Crystal, Space group, observed, Method, Result
NaEuPS4, Ama2, -, "r2SCAN+U, with Eu²⁺ and U = 5 eV", position of the lowest unoccupied 4f level (r2SCAN+U) 10.8 eV; highest filled 4f level in r2SCAN+U 0.3 eV
InMoI2Br4, Pmma, -, r2SCAN+U+rVV10, theoretical minimum direct band gap 1.91 eV
PbPd3O6, "Cmmm, No. 65", -, "PBEsol+DMFT at 600 K, paramagnetic", DMFT mass enhancement 1/Z 1.3; electronic specific heat coefficient γ per formula unit from dynamical mean-field theory 19.7 mJ/(mol K²); largest unscreened (instantaneous) local moment along one axis within DMFT 1.19 Bohr magnetons; largest long-lived local moment along one axis in paramagnetic DMFT 0.3 Bohr magnetons; paramagnetic DMFT band gap 0.0 eV
thorite (ThSiO4), -, -, HSE06, theoretical E_g 6.99 eV
CsPbPS4, "Pnma, No. 62", -, the Bethe-Salpeter equation (on r2SCAN's bands), S_1 exciton binding energy (BSE) 0.525 eV
Na2PdGe, P63/mmc, -, r2SCAN, E_f -0.24 eV atom⁻¹
NiMoO4, "I41md, No. 109", "NiMoO4 (C2/m): ordered moment = 1.45 μB (for Ni, 1.5 K, neutron powder diffraction)", r2SCAN+U, maximum atomic magnetic moment μ_max 1.67 Bohr magnetons; μ_0M 0.36 T; magnetic energy difference ΔE = E_other − E_FM (lowest-energy other order) 1.2 meV per magnetic atom
NaNi2AlO6, "C2/m, No. 12", -, r2SCAN+rVV10, average volume per atom 11.1 Å3/atom
monoclinic double perovskite Sr2InNbO6, -, -, r2SCANh, magnetization M 0.00 μ_B/atom
CrN, "P-3m1, No. 164", CrN (Fm-3m): volume = 8.92 Å³/atom (diffraction), r2SCAN, average volume per atom 10.2 Å3/atom
Mn2F5, "P4/n, No. 85", -, r2SCAN+U, E_f -2.77 eV atom⁻¹
MnSn, "P63/mmc, No. 194", -, r2SCAN, ρ 6.94 g/cm3; formation energy with respect to competing phases 65 meV per atom; energy of cohesion 3.23 eV atom⁻¹; D(E_F) 0.36 per eV per atom
AgCd, "Immm, No. 71", AgCd (Pm-3m): formation enthalpy = -18 kJ/mol, r2SCAN, E_f 0.01 eV atom⁻¹
CuCd2O2Cl2, "I4/mmm, No. 139", -, r2SCAN+rVV10, maximum atomic magnetic moment μ_max 0.52 Bohr magnetons; μ_0M 0.00 T; magnetic energy difference ΔE = E_other − E_FM (lowest-energy other order) -100 meV per magnetic atom
Hf7O8N4, "P1, No. 1", -, PBE, magnetization M 0.00 μ_B/atom
Y8Fe2As9, "C2/m, No. 12", -, PBE, magnetization M 0.00 μ_B/atom
monoclinic Cu2SiS3, -, band gap = 2.56 eV (powder), r2SCANh, theoretical E_g 2.39 eV
Cs2TlCeI6, "Fm-3m, No. 225", -, r2SCAN+U, ρ 4.20 g/cm3; formation energy with respect to competing phases 37 meV per atom
delafossite CuCoO2, -, -, r2SCAN, electronic contribution to the dielectric constant from r2SCAN 10.44
orthorhombic CaTiO3, Pnma, -, an optimally tuned hybrid (PBE-based), theoretical difference between the minimum direct gap and the fundamental gap with the optimally tuned hybrid functional 0.00 eV; tuned short-range exact-exchange admixture 23.3 %; second central moment of the Wannier function used in the tuning procedure 1.14 Å²
KInSe2, "R-3m, No. 166", "KInSe2 (C2/c): band gap = 2.71 eV (film, UV/visible spectroscopy)", r2SCAN, theoretical E_g 1.66 eV
K3NaPt2As4, "Pmmn, No. 59", -, r2SCAN+rVV10, magnetization M 0.00 μ_B/atom
MnTiO3-I, -, -, r2SCAN+U, theoretical minimum direct band gap 2.70 eV
ThZnSnO, P4/nmm, -, r2SCAN, E_f -1.73 eV atom⁻¹